Simulation summary

Experimentally, bulk SnS1.25Se0.75 (alloy, P-3m1) has an optical gap of 1.71 eV (300 K, piezoreflectance). Calculations on a two-dimensional structure of ordered SnS1.25Se0.75 in P3m1 (number of layers: 1) with HSE06@PBE yield a calculated Eg of 1.7 eV.
Calculations on Ti2C (dititanium carbide) in Fd-3m with PBEsol yield a volume of 13 Å³ per atom.
With PBEsol, we obtain for a Pb atom occupying a Sn lattice site (PbSn) in Mn3 Sn1 in P6_3/mmc (1/6 substitution) a cell parameter a of 5.387 angstrom, a cell length c of 4.253 angstrom, a doped-site bond distance d_avg, averaged over the 12 nearest neighbours of 2.736 angstrom and a volume change per atom of 0.888 %.
Calculations on SnAlInGeO6 in R3 with PBE yield a conduction-band effective mass of 1.13 m0.
Calculations on a two-dimensional structure of As1 C4 P3 Te2 with PBE (remark: doubtful) yield an electron work function of 4.8 eV.
Calculations on Se4 Sn1 Ti1 in P2/m with PBE+D3(BJ) yield a cell parameter a of 5.796 angstrom, a unit-cell edge length b of 3.655 angstrom and a cell length c of 6.581 angstrom.
With PBE, we obtain for the (10-10) surface of Pd2Si in P-62m (22.6 Å film) a density of electronic states g(E) within roughly 0.2 eV on either side of the Fermi level of 0.225 states/eV per atom.
With PBEsol, we obtain for an Al2 As2 B1 Sb1(1 0 0) slab in Imm2 (5.8 Å thick layer) a mean nearest-neighbour (NN) spacing of 2.233 angstrom, a film thickness (nucleus to nucleus) of 4.365 angstrom and a minimum interatomic distance of 2.024 angstrom.
With r2SCAN, we obtain for an Al2 Pt1 Ta1(0 1 0) slab in Pmc2_1 (17.0 Å thick layer) an electron work function of 4.1 eV.
Calculations on La6 O12 Ti1 V1 in P-62m with r2SCAN yield an E_form of -3.4 eV atom⁻¹.
Calculations on a two-dimensional structure of As1 Fe2 I1 in P4mm (thickness of 2 layers) with PBE+rVV10L (remark: doubtful) yield an electron work function of 5.2 eV.
With PBEsol, we obtain for TiSi in Cmmm (under +0.8% of biaxial strain in the (010) plane) a cell parameter a of 3.660 angstrom, a unit-cell edge length b of 4.063 angstrom and a cell length c of 3.816 angstrom.
With PBEsol, we obtain for a neutral Si interstitial in MoSi4C5 in P3m1 (40-atom cell) a maximum atomic displacement in the host lattice of 0.381 angstrom.
Experiment gives undoped LiCl (rock salt, Fm-3m) a band gap of 9.4 eV (mostly low-temperature values). With HSE06@PBE, we obtain for a neutral missing Cl atom (VCl) in LiCl (lithium chloride) in Immm (+1.6% biaxial strain in the (110) plane, 32-atom supercell) a calculated widest DOS gap near the Fermi level EF of 4.644 eV, a calculated gap between the highest occupied and lowest unoccupied levels of 1.536 eV, a net spin magnetic moment per cell of 1 Bohr magnetons and a largest single-site spin moment (m_max) of 0.014 Bohr magnetons.
With PBE, we obtain for Ge3Si5 in Cm an average distance d_avg from Si to the 4 nearest atoms of 2.397 angstrom.
With PBE, we obtain for B1 H1 In1 K1 O9 P2 in P-1 an E_form of -2.1 eV atom⁻¹.